First-principles data

Compound, Space group, System, Theory, Remark, Result, measured
triclinic InAl5As6, P1, -, HSE06, -, calculated widest DOS gap near the Fermi level EF 2.106 eV; calculated highest occupied to lowest unoccupied eigenvalue gap 2.106 eV, -
rhombohedral ordered Cd0.625Zn0.375Se0.25Te0.75, R3m, -, HSE06, -, calculated widest DOS gap near the Fermi level EF 1.008 eV; calculated highest occupied to lowest unoccupied eigenvalue gap 1.008 eV, -
Lu2Si2O7, C2/m, "Sc substituting for Lu, 25% Sc", SCAN+rVV10, -, calculated widest DOS gap near the Fermi level EF 5.189 eV; calculated highest occupied to lowest unoccupied eigenvalue gap 5.189 eV, "undoped Lu2Si2O7 (C2/m): optical gap 7.15 eV (10 K, exciton peak in synchrotron VUV luminescence excitation)"
2H-zinc sulfide, -, "Bi_Zn, 1 in 18", HSE06, -, calculated widest DOS gap near the Fermi level EF 2.157 eV; calculated highest occupied to lowest unoccupied eigenvalue gap 0.000 eV; total spin moment per cell 1 Bohr magnetons; maximum local spin moment 0.264 Bohr magnetons, "undoped ZnS (2H, P63mc): band gap 3.91 eV (2 K, gap at Gamma)"
monoclinic Zn7S5Te2, Cm, -, HSE06, -, calculated widest DOS gap near the Fermi level EF 1.923 eV; calculated highest occupied to lowest unoccupied eigenvalue gap 1.923 eV, -
tetragonal Ag2Cu2TiS4, I-42m, -, r2SCANh, -, calculated widest DOS gap near the Fermi level EF 2.360 eV; calculated highest occupied to lowest unoccupied eigenvalue gap 2.360 eV, -
Mg3Cd3Zn2O8, Amm2, "neutral Zn-on-Cd antisite (site 1 of 2), 32-atom cell", r²SCAN, -, calculated widest DOS gap near the Fermi level EF 1.016 eV; calculated highest occupied to lowest unoccupied eigenvalue gap 1.016 eV, -
monoclinic RbKAgP, P21/m, -, r2SCAN+D4, -, calculated widest DOS gap near the Fermi level EF 1.459 eV; calculated highest occupied to lowest unoccupied eigenvalue gap 1.459 eV, -
YAgTe2O8, I-4, -, optB86b-vdW, -, calculated widest DOS gap near the Fermi level EF 0.486 eV; calculated highest occupied to lowest unoccupied eigenvalue gap 0.486 eV, -
triclinic ordered In0.625Ga0.375Te0.25Se0.75, P1, -, HSE06+D3(BJ), -, calculated widest DOS gap near the Fermi level EF 1.238 eV; calculated highest occupied to lowest unoccupied eigenvalue gap 1.238 eV, -
monoclinic Ge2TeS2, Cc, "Sn_Ge (4-fold site), 1 in 12", PBEsol, -, calculated widest DOS gap near the Fermi level EF 0.947 eV; calculated highest occupied to lowest unoccupied eigenvalue gap 0.947 eV, -
SrCa2Te3, P-3m1, -, LDA, -, calculated widest DOS gap near the Fermi level EF 1.505 eV; calculated highest occupied to lowest unoccupied eigenvalue gap 1.505 eV, -
Rb2OsO2F4, C2/m, -, r2SCAN0, doubtful, calculated widest DOS gap near the Fermi level EF 4.244 eV, -
B-vanadium pentoxide, C2/c, "Rh_V, 25% Rh", SCAN+rVV10, -, calculated widest DOS gap near the Fermi level EF 1.119 eV; calculated highest occupied to lowest unoccupied eigenvalue gap 0.000 eV, undoped V2O5 (orthorhombic layered (Pmmn)): optical gap 2.38 eV (optical reflectance)
monoclinic MgInF5, C2/c, "neutral Mg_i, 28-atom cell", HSE06, -, calculated widest DOS gap near the Fermi level EF 3.649 eV; calculated highest occupied to lowest unoccupied eigenvalue gap 3.649 eV, -
MgTe, Imm2, "Bi substituting for Te, under +0.5% of biaxial strain in the (110) plane, 1 in 16", PBEsol, -, calculated widest DOS gap near the Fermi level EF 1.688 eV; calculated highest occupied to lowest unoccupied eigenvalue gap 0.000 eV, undoped MgTe (F-43m): band gap 3.5 eV (quoted in the Experimental column of Table 1)
rhombohedral Y2Sc2GaN5, R3m, "Si_N (next to 3 Ga and 3 Y), 1 in 15", PBEsol, -, calculated widest DOS gap near the Fermi level EF 0.312 eV; calculated highest occupied to lowest unoccupied eigenvalue gap 0.000 eV, -
monoclinic GaAl4B3N8, Cm, "neutral Ga_Al (site 4 of 4), 32-atom cell", HSE06, -, calculated widest DOS gap near the Fermi level EF 5.494 eV; calculated highest occupied to lowest unoccupied eigenvalue gap 5.494 eV, -
tetragonal beryllium hydride (BeH2), I-42d, "neutral F_i, 48-atom cell", PBEsol, -, calculated widest DOS gap near the Fermi level EF 1.786 eV; calculated highest occupied to lowest unoccupied eigenvalue gap 0.000 eV, -
BeZnS₂, I4̄2d, "B at the Zn position, 1 out of 8", PBEsol, -, calculated widest DOS gap near the Fermi level EF 2.596 eV; calculated highest occupied to lowest unoccupied eigenvalue gap 0.000 eV, -
CdHgZnTe3, P3m1, "neutral Te vacancy (site 1 of 6), 36-atom cell", HSE06, -, calculated widest DOS gap near the Fermi level EF 0.686 eV; calculated highest occupied to lowest unoccupied eigenvalue gap 0.686 eV, -
rhombohedral CaNi2P2O8, R-3, "Ba_Ca, 1 in 4", DD-RSH-CAM, -, calculated widest DOS gap near the Fermi level EF 8.143 eV; calculated highest occupied to lowest unoccupied eigenvalue gap 8.143 eV; total spin moment per cell 0.000 Bohr magnetons; maximum local spin moment 1.857 Bohr magnetons, -
Ba2PI, R-3m, "neutral Ba vacancy, 28-atom cell", TM, -, calculated widest DOS gap near the Fermi level EF 1.051 eV; calculated highest occupied to lowest unoccupied eigenvalue gap 0.347 eV, -
tetragonal ordered Rb0.5Li0.5Cl, P4/nmm, "neutral Cl_i, 32-atom cell", r2SCAN+rVV10, -, calculated widest DOS gap near the Fermi level EF 4.101 eV; calculated highest occupied to lowest unoccupied eigenvalue gap 0.995 eV, -